Calculated properties

1. L12 FeNi₃, +2% biaxial strain in the (001) plane: GGA-PBEsol mass per unit volume 8.941 g/cm³, average nearest-neighbour interatomic distance 2.462 angstrom, minimum first-shell coordination distance d_min of Ni 2.462 angstrom, largest Ni–ligand distance in the first coordination shell 2.515 angstrom, strain component in the direction normal to (001) -2.323 %
2. AlYN₂ (#166): AM05 elastic stiffness coefficient c13 96.19 GPa, elastic stiffness coefficient c33 411.8 GPa, elastic stiffness coefficient c44 112.5 GPa, Poisson's ratio (Voigt–Reuss–Hill average) 0.267, aggregate compressional wave velocity VP 8.024 km s⁻¹, vt (polycrystal) 4.523 km s⁻¹
3. tetragonal perovskite lead titanate, +2% biaxial strain in the (110) plane, other dimensions held: HSE calculated direct band gap 3.943 eV
4. NaLiTa2O6 (R3): GGA-PBE volume 11.7 Å³ per atom
5. GeSi₂O₆ (#5): rigid-ion Morse (force field) volume 13.7 Å³ per atom
6. Al₄GaInN₆ (#156), at 5 GPa: PET-OMat-S (machine-learned potential) volume 11.3 Å³ per atom
7. trigonal tellurium (#152), -1% biaxial strain in the (0001) plane: r2SCAN+D4 (remark: without LO-TO splitting) maximum zone-center phonon frequency (no LO-TO splitting) 137 cm⁻¹; vs observed: unstrained Te (P3221): highest zone-centre phonon = 141 cm⁻¹ (Raman at room temperature)
8. ferroelectric sodium nitrite, -2.4% biaxial strain in the (100) plane: PBE+D4 calculated direct band gap 2.675 eV; vs observed: unstrained NaNO2 (Imm2): optical gap = 3.22 eV (77 K, optical absorption onset)
9. ZrPtGe2 (Pmn21), +3.6% biaxial strain in the (010) plane, other dimensions held: PBE+SOC calculated band gap 0.00 eV
10. Ti₂HfPb₃O₉ (#8): r²SCAN volume 13.3 Å³ per atom
11. CoAl₂ (#123): LDA density of states within about 0.4 eV of the Fermi energy 0.433 states/eV per atom, GH 85.26 GPa, VRH-averaged elastic modulus E 212.8 GPa, highest Γ-point phonon frequency of the simulation cell 432.8 cm⁻¹, Poisson's ratio (Voigt–Reuss–Hill average) 0.248, aggregate compressional wave velocity VP 7.596 km s⁻¹
12. LaB6 (Pm-3m), -2% biaxial strain in the (111) plane: r²SCAN lattice parameter a 4.119 angstrom, mass per unit volume 4.846 g/cm³, average nearest-neighbour interatomic distance 1.838 angstrom, minimum first-shell coordination distance d_min of La 2.993 angstrom, largest La–ligand distance in the first coordination shell 3.103 angstrom, strain component in the direction normal to (111) 1.572 %; vs observed: unstrained LaB6 (Pm-3m): a = 4.145 Å, density = 4.76 g/cm³